According to rev-vdW-DF2, NbPd in P4/nmm, no. 129 has an average volume per atom of 16.6 A^3/atom. According to r2SCAN meta-GGA, InBiSb2O8 in I-4 has an average volume per atom of 12.7 A^3/atom. According to r2SCAN+D4, Mg2Cd3S5 in I-4m2 has an average volume per atom of 24.0 A^3/atom. At the r2SCAN meta-GGA level, LaLuO3 in Pnma (-2.4% biaxial strain in the (100) plane) shows an average volume per atom of 14.3 A^3/atom. At the DFT (PBEsol) level, MgZn4S3Se2 in Imm2, no. 44 shows an average volume per atom of 21.1 A^3/atom. According to DFT (PBEsol), In4AsSb3 in Amm2, no. 38 has an average volume per atom of 33.0 A^3/atom. According to DFT (PBEsol), GdZnSi in P-6m2, no. 187 has an average volume per atom of 19.4 A^3/atom. At the HSE06 hybrid DFT level, HfV2WO10 in P4, no. 75 (under an applied pressure of 2.5 GPa) shows an average volume per atom of 12.9 A^3/atom. At the MACE-MPA-0 (machine-learned potential) level, ScNbMnFe in F-43m, no. 216 shows an average volume per atom of 15.0 A^3/atom. According to MACE-MPA-0+D3(BJ) (machine-learned potential), ScBiO3 in Cc, no. 9 has an average volume per atom of 13.8 A^3/atom. In the lab, ScBiO3 (C2) shows a volume of 13.73 Å³/atom (diffraction). At the MACE-MPA-0 (machine-learned potential) level, CuBi2S4 in C2/m, no. 12 shows an average volume per atom of 23.2 A^3/atom. At the MACE-MPA-0 (machine-learned potential) level, Zr3HfCN3 in P4/mmm, no. 123 shows an average volume per atom of 12.2 A^3/atom. At the DFT (PBEsol) level, TaV2Rh3Ni6 in C2/m, no. 12 (under biaxial strain of +1.5% in the (100) plane) shows an average volume per atom of 12.3 A^3/atom. According to DFT (PBEsol), Mn3PtN in P-4m2, no. 115 has an average volume per atom of 11.3 A^3/atom. In experiments on Mn3PtN (Pm-3m), the volume is 12.53 Å³/atom (diffraction). At the SOGGA level, MnCoHfSi2 in I-4m2, no. 119 shows an average volume per atom of 13.3 A^3/atom. At the mBEEF level, B2 VRu in Pm-3m, no. 221 shows an average volume per atom of 13.2 A^3/atom. Experiment gives VRu (Pm-3m) a volume of 13.37 Å³/atom (diffraction). At the MACE-MPA-0 (machine-learned potential) level, Cd3Zn2Se3Te2 in R3m shows an average volume per atom of 23.9 A^3/atom. According to rVV10, C26H18N4Ni in Cmc2_1, no. 36 (under an applied pressure of 3 GPa) has an average volume per atom of 8.1 A^3/atom. In experiments on C26H18N4Ni (Cmc21) at ambient pressure, the volume is 9.38 Å³/atom (150 K, diffraction). According to r2SCAN+D3(BJ), AlSbSe in P2_1/m, no. 11 has an average volume per atom of 29.3 A^3/atom. According to MACE-MPA-0 (machine-learned potential), Y4Ir3Au in P4/mmm, no. 123 (uniaxial strain ∥ [100]: +2%) has an average volume per atom of 21.2 A^3/atom. According to rVV10, XeF2 in I4/mmm (at 4 GPa) has an average volume per atom of 17.9 A^3/atom. At the r2SCAN meta-GGA level, Ag2AlH5 in P4/mmm, no. 123 shows an average volume per atom of 10.8 A^3/atom. According to DFT (PBEsol), Cd3GeS3Te in Amm2 has an average volume per atom of 25.3 A^3/atom. At the DFT (PBEsol) level, Ir4In3Pb3 in P2/m, no. 10 shows an average volume per atom of 20.4 A^3/atom. According to rev-vdW-DF2, SnBiSe3 in R-3 has an average volume per atom of 29.4 A^3/atom. According to r2SCAN+D3(BJ), Hf5S6Te4 in P3m1 (+0.75% biaxial strain in the (0001) plane) has an average volume per atom of 25.7 A^3/atom. According to DFT-LDA, HfSi5N8 in I-4, no. 82 has an average volume per atom of 10.3 A^3/atom. According to r2SCAN meta-GGA, MgPb3S2SeTe in I4mm, no. 107 (uniaxial strain ∥ [110]: +0.8%) has an average volume per atom of 28.3 A^3/atom. According to r2SCAN meta-GGA, K2NaLaF6 in P4/mbm, no. 127 has an average volume per atom of 18.0 A^3/atom. At the PET-OMat-S (machine-learned potential) level, TaWSi3C5 in P3m1, no. 156 shows an average volume per atom of 11.7 A^3/atom. At the HSE06 hybrid DFT level, Ta4Ge3P in R-3m shows an average volume per atom of 17.3 A^3/atom. At the SevenNet-0 (machine-learned potential) level, CaPdAl2Ge in I4mm, no. 107 shows an average volume per atom of 19.5 A^3/atom.